WC gives germanous oxide (GeO) (space group P2₁3) a calculated band gap of 2.48 eV.
DFT-LDA predicts that Ge₄PbSi (space group Cc) (remark: doubtful: it includes the strain energy of another functional's geometry) has a formation energy of 0.12 eV/atom.
DFT (PBEsol) gives AlMo₂Ru (space group Ama2) a volume of 14.5 Å³/atom.
vdW-DF predicts that δ-AuSn (space group P63/mmc) (+2.4% biaxial strain in the (0001) plane) (remark: without LO-TO splitting) has a highest zone-center phonon of 139 cm-1.
vdW-DF3-opt2 predicts that AlAu₂ (space group Fm3̄m) has a volume of 18.5 Å³/atom.
PET-OMAD-S (machine-learned potential) gives ordered AlAs₀.₄Sb₀.₆ (space group Imm2) a volume of 26.5 Å³/atom.
DFT-LDA predicts that P₄Pb₃ (space group P4̄3m) has a Poisson's ratio (Hill average) of 0.237, a longitudinal speed of sound in a polycrystal of 3.111 km/s, a transverse speed of sound in a polycrystal of 1.825 km/s and an elastic Debye temperature of 206.6 K.
hybrid DFT (HSE06) gives AlC₂PV₄ (space group P6̄m2) a density of states within about 0.2 eV of the Fermi level of 0.309 states/eV per atom.
AM05 gives Cd₂GeSiSr (space group Fmm2) a calculated band gap of 0.00 eV.
PET-OMAD-S (machine-learned potential) predicts that In₇PSb₆ (space group I4̄m2) has a volume of 33.1 Å³/atom.
DFT (r2SCAN) gives D022 tantalum trialuminide (space group I4/mmm) (under biaxial strain of +1% in the (001) plane) a strain normal to the (001) plane of -0.396 %.
r²SCAN+D3(BJ)-ATM predicts that Au₉Nb₂Ti (space group P3̄m1) has a volume of 17.7 Å³/atom.
hybrid DFT (HSE06) predicts that Mg6GeO8 (space group Fm-3m) (at 6 GPa) has a calculated band gap of 6.47 eV.
optB86b-vdW gives HfMgO₆Y₂ (space group R3̄) (remark: doubtful: it includes the strain energy of another functional's geometry) a formation energy of -3.58 eV/atom.
PET-OMat-S (machine-learned potential) gives BiBr₅IInNa₂ (space group P1) a bulk modulus of 14 GPa.
MACE-MPA-0 (machine-learned potential) predicts that LiPtScSn (space group F4̄3m) (+3% biaxial strain parallel to (001), zero out-of-plane strain) has an energy relative to the unstrained cell of 20.75 meV/atom and a mean in-plane stress, positive in tension of 5.919 GPa.
AM05 predicts that wurtzite cadmium(II) telluride has a volume of 34.7 Å³/atom. As measured, CdTe (F-43m) has a volume of 34.01 Å³/atom (diffraction).
DFT (PBEsol) predicts that PdRh₂Ru (space group P4/mmm) has an elastic Debye temperature of 478.7 K.
DFT (PBEsol) predicts that Na₂S₂Se₂SiZn (space group C2) has a transverse speed of sound in a polycrystal of 2.013 km/s and an elastic Debye temperature of 236.0 K.
SevenNet-l3i5 (machine-learned potential) predicts that CdNi₂Sc₃ (space group P4/mmm) (remark: without LO-TO splitting) has a highest zone-center phonon of 249 cm-1.
rev-vdW-DF2 gives pyrochlore lutetium dititanate (uniaxially strained by -1% along [001]) a calculated smallest direct gap of 2.586 eV.
r²SCAN+D3(BJ) predicts that strontium gallate (SrGa₂O₄) (space group C2) has an electron effective mass of 0.37 m_e.
DFT (r2SCAN) gives AlBiO₆Sr₂ (space group I4/m) an electron effective mass of 0.38 m_e.
hybrid DFT (HSE06) predicts that Cu2CdGeSe3Te (space group Cm) has a formation energy of -0.42 eV/atom.